Task: estimate the PBE result for NbFeO$_{4}$ (space group No. 65) (+2% equibiaxial strain in (001)) (remark: not the ground state).
Answer: net spin moment 0.82 μB per atom

Q: What does PBEsol give for TaTi$_{2}$HfO$_{8}$ (space group No. 44)?
A: The volume is 11.3 Å3/atom.

Task: estimate the revTPSS result for Ti$_{5}$ZrN$_{6}$ (space group No. 12) (-1.2% strain applied along the [100] axis).
Answer: DOS within ~0.4 eV of E$_{F}$ 0.399 states/eV per atom

Q: What does HSE06@PBE give for zinc-blende CdTe (space group F-43m) (+3% shear strain between [110] and [001])?
A: The calculated band gap is 1.37 eV.
In the lab, unstrained CdTe (F-43m) shows a band gap of 1.45 eV (298 K).

Task: estimate the SevenNet-l3i5 (machine-learned potential) result for AgCu5Pb2 (space group Amm2).
Answer: lowest optical-branch frequency at the BZ center (negative for an imaginary mode) 48.17 cm-1

Task: estimate the optB88-vdW result for WMoS6 (space group P4/mmm) (remark: doubtful).
Answer: DOS within ~0.2 eV of E$_{F}$ 0.659 states/eV per atom

Q: What does r2SCAN give for NbSSe (space group No. 160)?
A: The DOS within ~0.2 eV of E$_{F}$ is 0.868 states/eV per atom and the average Fermi velocity is 2.337 10⁵ m/s.

Task: estimate the r2SCAN result for RuMoN (space group No. 119).
Answer: lattice constant a 4.140 Å, unit-cell edge length c 8.214 Å, density 9.957 g/cm³, mean NN distance 2.058 Å, d$_{min}$(Ru–first shell) 2.074 Å and maximum first-shell Ru–neighbour separation r$_{max}$ 2.182 Å

Task: estimate the WC result for MgGeFe$_{4}$O$_{8}$ (space group No. 216) (spin-polarized, FM).
Answer: DOS within ~0.4 eV of E$_{F}$ 0.419 states/eV per atom, degree of spin polarisation around E$_{F}$ -85.53 % and highest spin magnetic moment among all atomic sites 3.852 μ_B

Task: estimate the PBE+D3(BJ) result for rock-salt CsI.
Answer: electron effective mass 0.35 m₀
When CsI (CsCl type, Pm-3m) is measured, the electron mass is 0.96 m_e (polaron mass).

Q: What does PBE+D3(BJ) give for ordered AlSe$_{0.75}$S$_{0.25}$ (space group No. 156) (-1% equibiaxial strain in (0001)) (remark: without LO-TO splitting)?
A: The highest-frequency Γ mode without LO–TO splitting is 478 cm-1.

Q: What does PBEsol give for Be$_{2}$CsBO$_{3}$F$_{2}$ (space group No. 155)?
A: The calculated band gap is 6.06 eV.
Experiment gives it an optical gap of 8.23 eV (UV absorption edge).

Task: estimate the PBEsol result for BaPd2PAs (space group P4/mmm) (+1% biaxial strain in the (001) plane) (remark: doubtful).
Answer: unit-cell edge length c 11.30 Å

Q: What does PBEsol give for InAs (space group No. 123) (remark: doubtful)?
A: The DOS within ~0.2 eV of E$_{F}$ is 0.439 states/eV per atom and the average Fermi velocity is 12.12 10⁵ m/s.

Q: What does PBE give for In$_{2}$S$_{3}$ (space group No. 167) (+2% equibiaxial strain in (10$\bar{1}$0))?
A: The unit-cell edge length c is 18.24 Å, the density is 4.616 g/cm³, the mean NN distance is 2.597 Å, the d$_{min}$(S–first shell) is 2.591 Å, the maximum first-shell S–neighbour separation r$_{max}$ is 2.789 Å and the strain perpendicular to the (10$\bar{1}$0) plane is -1.793 %.
When unstrained In2S3 (I41/amd) is measured, the density is 4.63 g/cm³. When unstrained In2S3 (R-3c) is measured, a = 6.561, c = 17.57 Å (diffraction).

Task: estimate the PET-OMat-S (machine-learned potential) result for Pb2GeSi5 (space group Cm) (remark: without LO-TO splitting).
Answer: highest-frequency Γ mode without LO–TO splitting 417 cm-1

Q: What does LDA give for β-GaInO$_{3}$ (external pressure of 2.5 GPa)?
A: The calculated lowest direct band-gap energy E$_{dir}$ is 1.484 eV.
Experiment gives GaInO3 (β-Ga2O3 type, C2/m) at ambient pressure a band gap of 3.3 eV (approximate).

Q: What does PBE give for wurtzite SiGe (space group P63mc) (-2.4% uniaxial strain along [0001])?
A: The lattice constant a is 3.966 Å, the unit-cell edge length c is 6.370 Å, the density is 3.856 g/cm³, the mean NN distance is 2.406 Å, the d$_{min}$(Si–first shell) is 2.406 Å and the maximum first-shell Si–neighbour separation r$_{max}$ is 2.418 Å.

Q: What does PET-MAD-S 1.6 (machine-learned potential) give for HgMgF$_{3}$ (space group No. 221)?
A: The ΔE$_{f}$ is -2.65 eV per atom.

Task: estimate the SevenNet-l3i5 (machine-learned potential) result for SnSi$_{2}$Ge$_{3}$ (space group No. 44) (-3% strain applied along the [010] axis).
Answer: lowest optical-branch frequency at the BZ center (negative for an imaginary mode) 74.15 cm-1

Q: What does LDA give for AlGa3P4 (space group P-43m)?
A: The density is 3.777 g/cm³, the mean NN distance is 2.342 Å, the lattice constant a is 5.410 Å and the average distance from the Ga site to its 4 nearest neighbors is 2.341 Å.

Task: estimate the GLLB-SC result for ordered TiPtGe$_{0.5}$Si$_{0.5}$ (space group No. 160) (+2% biaxial strain parallel to (11$\bar{2}$0), zero out-of-plane strain) (remark: doubtful).
Answer: electron effective mass 0.60 m₀

Task: estimate the MACE-MPA-0 (machine-learned potential) result for TiSi$_{2}$O$_{6}$ (space group No. 5).
Answer: volume 15.2 Å3/atom

Task: estimate the rev-vdW-DF2 result for BaSnZr2O6 (space group P4/mmm).
Answer: calculated lowest direct band-gap energy E$_{dir}$ 3.152 eV